Simulation summary

formula, symmetry, case, experiment, functional, remark, ionization potential [eV]
trigonal Al₂NP, P3m1, "(112̄0) slab, 7.0 Å slab", -, HSEsol, -, 5.86
trigonal C₄Si₃Ti, P3m1, "(112̄0) slab, 7.8 Å slab", -, r2SCAN, -, 4.79
beta-AsLiSe₂, -, "(010) slab, 13.5 Å slab", -, PBE0@PBE, -, 5.81
Li2ClBr, P4/mmm, "(110) surface, 21.4 Å film", -, HSE06@PBE, -, 7.74
rhombohedral GeS (germanium(II) sulfide), R3m, "(112̄0) slab, 5.6 Å slab", "GeS (orthorhombic (GeS-type, Pnma)): ionisation energy 5.7 eV (photoemission)", HSE06@PBE, -, 4.94
Bi2O2Se, I4/mmm, "(101) surface, 11.1 Å film", "Bi2O2Se (I4/mmm): ionisation energy 5.1 eV (n-type, valence band level)", PBEsol, -, 4.60
InGaPAs, P3m1, "(11-20) surface, 6.2 Å film", -, PBE, -, 5.38
monoclinic ordered BiSbS₁.₅Te₁.₅, C2/m, "sheet, thickness of 2 layers", -, revTPSS, -, 5.30
Ga6TeS5, -, sheet, -, PBE+D3, doubtful, 6.25
hexagonal lithium zinc antimonide, -, "(101̄0) slab, 15.5 Å slab", -, PBE+D3(BJ), -, 4.24
Si2N2O, Cmc21, "(010) surface, 8.3 Å film", -, PBE, -, 6.53
rutile-type silicon dioxide, -, "(001) slab, 6.7 Å slab", SiO2 (amorphous): ionisation energy 9.4 eV, PBE, -, 6.80
α-Sn, Fd-3m, "(111) surface, 3.8 Å film, hydrogen-capped", -, PBEsol, -, 4.92
zinc-blende gallium(III) arsenide, F4̄3m, "(110) slab, 6.0 Å slab", "ionisation energy 5.4 eV (single crystal, (110) face, cleaved surface, photoelectric yield spectra)", WC, -, 5.05
Bi₃Cl₄O₄Y, -, sheet, -, PBE, doubtful, 7.14
lonsdaleite germanium, -, "(112̄0) slab, 4.0 Å film with H-terminated surfaces", -, HSEsol, -, 5.90